Computed values

In the lab, Mn3 Si2 Te6 (P-31c) shows an ordered moment of 4.2 μB (single crystal, for Mn, 4 K, single-crystal neutron diffraction). HISS gives Mn3 Si2 Te6 (P-31c, No. 163) (remark: not the ground state) a computed widest gap near the Fermi level of 1.240 eV, a computed gap between filled and empty levels of 1.240 eV and a largest spin moment on one atom of 4.739 μB.

DFT-HSE06 predicts that a neutral Ca-on-Ir antisite defect in B1 Ca3 Ir2 (C2/c, No. 15) (relative to the pure elements, supercell of 24 atoms) (remark: doubtful: it includes the strain energy of another functional's geometry) has a defect formation energy of 3.15 eV.

DFT-r2SCAN gives a neutral vacancy on the Ti sublattice in N4 Nb1 Ti4 (I4/m, No. 87) (relative to the pure elements, supercell of 36 atoms) a defect formation energy of 3.74 eV.

DFT-r2SCAN predicts that Fe1 Mn2 Ni2 Pt1(110) surface (P4mm, No. 99) (3.8 Å thick layer) has a density of states within about 0.2 eV of the Fermi level of 0.707 states/eV per atom, a spin polarisation near the Fermi level of -48.94 % and a largest spin moment on one atom of 4.236 μB.

B3LYP gives Cd1 K2 O4 Pb1 (P2/m, No. 10) (remark: doubtful) a computed widest gap near the Fermi level of 2.452 eV.

PET-MAD-S 1.6 (machine-learned potential) predicts that As3 In6 P2 Sb1 (P2/m, No. 10) (remark: without LO-TO splitting) has a top optical phonon of 201 cm-1.

DFT-HSE06 predicts that Ga5 Pt1 Sc3(10-10) surface (P-62m, No. 189) (11.4 Å thick layer) has a density of states within about 0.2 eV of the Fermi level of 0.400 states/eV per atom.

DFT-PBEsol predicts that W substituting for Re in Re1 S1 Te1 (F-43m, No. 216) (substituted fraction x = 1/16) (remark: doubtful) has a substitution energy of -0.68 eV.

SG4 gives AgCu8 (R-3) a density of states within about 0.2 eV of the Fermi level of 0.303 states/eV per atom.

DFT-r2SCAN predicts that Ba1 Cu1 In1 Mg2 (Fmm2, No. 42) (remark: doubtful: the cell's symmetry or starting geometry may have kept it from a lower structure) has a density of states within about 0.4 eV of the Fermi level of 0.704 states/eV per atom.

DFT-r2SCAN gives Au substituting for Pt in Ca2 Pt1 Si1 (R3m, No. 160) (substituted fraction x = 1/7) a density of states within about 0.4 eV of the Fermi level of 0.601 states/eV per atom.

PET-MAD-S 1.6 (machine-learned potential) predicts that B1 In5 N3 P3 (P3m1, No. 156) has a bulk modulus of 98 GPa.

Experiment gives undoped Al1 B1 Ba1 F2 O3 (P-62c) an optical gap of 7.52 eV (UV absorption edge). DFT-HSE06 predicts that Hg substituting for Al in Al1 B1 Ba1 F2 O3 (P-62c, No. 190) (substituted fraction x = 1/6) has a computed widest gap near the Fermi level of 4.936 eV, a computed gap between filled and empty levels of 0.000 eV, a net spin moment of the cell of 1 μB and a largest spin moment on one atom of 0.204 μB.

DFT-PBEsol gives Mg substituting for Na in CsNaPH (P3m1) (1 in 9) (remark: doubtful: the result may have an error that comes from the set-up or the analysis) a largest spin moment on one atom of 0.093 μB.

DFT (LDA) predicts that the (010) surface of MgCdZn2Se4 (Cm) (8.2 Å film) has an electron affinity of 4.14 eV.

DFT-r2SCAN predicts that Cd substituting for Zn (site 1 of 3) in Hg2 Se5 Zn3 (Cm, No. 8) (substituted fraction x = 1/9) has a lattice constant a of 7.199 Å, a lattice constant b of 4.157 Å, a lattice constant c of 17.34 Å, a mean distance from the doped site to its 4 nearest neighbours of 2.651 Å and a change in volume per atom of 1.585 %.

rVV10 predicts that Sb substituting for S (site 3 of 3) in Hf1 S3 (P2_1/m, No. 11) (substituted fraction x = 1/24) has a substitution energy of 3.80 eV.

DFT-r2SCAN gives Ru substituting for Mn in L21 MnCo2Si (substituted fraction x = 1/8) a density of states within about 0.4 eV of the Fermi level of 0.268 states/eV per atom, a spin polarisation near the Fermi level of 88.32 %, a net spin moment of the cell of 41 μB and a largest spin moment on one atom of 3.236 μB.

HSEsol gives Cs1 Li1 Mg1 S2(100) surface (I-4m2, No. 119) (8.3 Å thick layer) a computed smallest direct gap of 3.953 eV.

DFT-PBEsol gives a neutral Sn-on-Ni antisite defect in L12 Ni3Sn (32 atoms/cell) a mean outward shift of the defect site's first shell of neighbours of 0.061 Å and a largest shift of a host atom of 0.175 Å.

AM05 predicts that Cu2 Rh2 Zn3 (R-3m, No. 166) (remark: doubtful: it includes the strain energy of another functional's geometry) has an energy of formation of -0.21 eV/atom.

BEEF-vdW predicts that a neutral vacancy on the O sublattice (next to 1 Mn and 1 W) in Ba3 Mn2 O9 W1 (P-3m1, No. 164) (30 atoms/cell) (remark: doubtful: the moment doesn't fit the electron count, so bands are partly filled on this k-mesh) has a net spin moment of the cell of 16.24 μB and a largest spin moment on one atom of 3.895 μB.

DFT-PBEsol predicts that V2 W1(10-10) surface (P-3m1, No. 164) (7.3 Å thick layer) has a surface energy of 3.18 J/m2.

HSEsol predicts that a slab cut parallel to the (100) plane of Co3 Fe2 Ni2 (about 8 Å thick, orientation given in the ordered crystal's axes, with copper in place of the outermost iron) has a net moment of 1.49 μB/atom.

DFT-PBEsol predicts that the (11-20) surface of In3PSb2 (P-3m1) (4.0 Å film) has a work function of 4.31 eV.

r2SCAN+rVV10 predicts that Ta5W4Ru (P4/mmm) has a volume of 16.5 Å³/atom.

DFT-HSE06 predicts that Pd11 V1(010) surface (Cmmm, No. 65) (5.8 Å thick layer) has a density of states within about 0.2 eV of the Fermi level of 0.711 states/eV per atom.

DFT-HSE06 predicts that La4 Pd1 Zn1 (P4/mcc, No. 124) has a computed band gap of 0.00 eV.

r2SCAN+rVV10 predicts that Mg1 O2 Zn1(100) surface (P4/nmm, No. 129) (7.5 Å thick layer) has an ionization energy of 4.63 eV.

DFT-HSE06 predicts that Mo1 N3 Ta2 (P-6m2, No. 187) has a density of states within about 0.4 eV of the Fermi level of 0.271 states/eV per atom.

r2SCAN+D3(BJ)-ATM gives In substituting for Zn (site 1 of 2) in Hg3 Mg2 Te7 Zn2 (P1, No. 1) (substituted fraction x = 1/4) (remark: doubtful) a substitution energy of 0.87 eV.

HISS gives Ag2 Cd1 Ge1 Se3 Te1 (Cm, No. 8) a computed smallest direct gap of 1.050 eV and a hole mass (harmonic mean over directions) of 0.281 m_e.